First-principles data

| compound | space group | system | theory | remark | mean atomic volume [Å³/atom] | lab value |
|---|---|---|---|---|---|---|
| BaRuO3 (barium ruthenate) | P21/m | - | rSCAN | - | 14 | BaRuO3 (R-3m): volume 13.78 Å³/atom (diffraction) |
| CaMg5AlGa | C2/c | - | DFT (PBEsol) | - | 23 | - |
| Hg5Se4Te | P3m1 | -0.5% uniaxial strain along [0001] | Stillinger-Weber (force field) | - | 29 | - |
| Si (silicon) | C2/m | - | DFT (r2SCAN) | - | 21 | Si (Fd-3m): volume 20.02 Å³/atom (298 K, diffraction) |
| Zn2Ag3F7 | I4/mmm | at 16 GPa | DFT (r2SCAN) | - | 12 | - |
| Al6Ni5 | Immm | +1% biaxial strain in the (001) plane | DFT (PBEsol) | - | 13 | - |
| MnFe4Al3 | P4/mmm | -1% uniaxial strain along [001] | DFT (PBEsol) | - | 11 | - |
| C4H8N2O2Te | P-1 | - | HSE06+D3 | - | 11 | - |
| ScC3O6H3 | R3m | - | DFT (r2SCAN) | - | 9 | - |
| ordered Al0.25In0.125Ga0.625As0.875Sb0.125 | Pm | -0.5% uniaxial strain along [001] | MACE-MPA-0 (machine-learned potential) | - | 25 | - |
| Sc2C | P-3m1 | - | OFR2 | - | 18 | - |
| C12H16NiO2S8 | P-1 | - | DFT-LDA | - | 11 | volume 12.35 Å³/atom (150 K, diffraction) |
| SnBa6O8 | Fm-3m | +3% biaxial strain in the (001) plane | DFT (PBEsol) | - | 21 | - |
| SnGe12C3 | Pm | - | DFT (PBEsol) | - | 19 | - |
| TaHf2Cu6As6 | P-31m | +1.5% biaxial strain in the (11-20) plane | PET-OMAD-S (machine-learned potential) | - | 17 | - |
| zircon-type CrLuO4 | - | no spin | DFT (PBEsol) | - | 13 | CrLuO4 (I41/amd): volume 12.71 Å³/atom (diffraction) |
| Hg4Au3AgS4 | P-1 | +3% biaxial strain in the (100) plane | DFT (PBEsol) | - | 24 | - |
| 211 MAX phase AlZr2C | - | - | DFT (PBEsol) | - | 17 | - |
| VWCd2N4 | P-6m2 | - | DFT (PBEsol) | - | 11 | - |
| Sc2CoO | R-3m | -2% uniaxial strain along [0001] | hybrid DFT (HSE06) | - | 13 | - |
| α-lead(IV) oxide | - | +0.8% uniaxial strain along [001] | DFT (r2SCAN) | - | 14 | unstrained PbO2 (Pbcn): volume 13.49 Å³/atom (diffraction) |
| GaFeV2N | P4/mmm | - | PET-OMat-S (machine-learned potential) | - | 12 | - |
| Cu5MgS5Se | P3m1 | -1.5% biaxial strain in the (0001) plane | MACE-MPA-0 (machine-learned potential) | - | 19 | - |
| Rb2SeCl6 | Fm-3m | - | PET-MAD-S 1.6 (machine-learned potential) | - | 28 | volume 27.59 Å³/atom (diffraction) |
| CdIn2GeBi4 | I-42m | - | DFT (PBEsol) | - | 36 | - |
| Li2CaAg2P2 | R-3m | -2.4% biaxial strain in the (10-10) plane | PET-MAD-S 1.6 (machine-learned potential) | - | 17 | - |
| TiTa2O6 | C2/m | C2/m order with 33% unlike pairs | DFT (PBEsol) | doubtful | 11 | - |
| PbAuAs | P213 | - | hybrid DFT (HSE06) | - | 24 | - |
| W7Ta | P4/mmm | +1% biaxial strain in the (100) plane | DFT (r2SCAN) | - | 16 | - |
| pyrite palladium diselenide | - | +1% uniaxial strain along [010] | LDA+SOC | - | 19 | unstrained PdSe2 (Pbca): volume 21.20 Å³/atom (diffraction) |
| H5NCl2 | Imm2 | - | DFT-LDA | - | 13 | - |
| Lu2C | P-3m1 | - | PET-OMat-S (machine-learned potential) | - | 21 | - |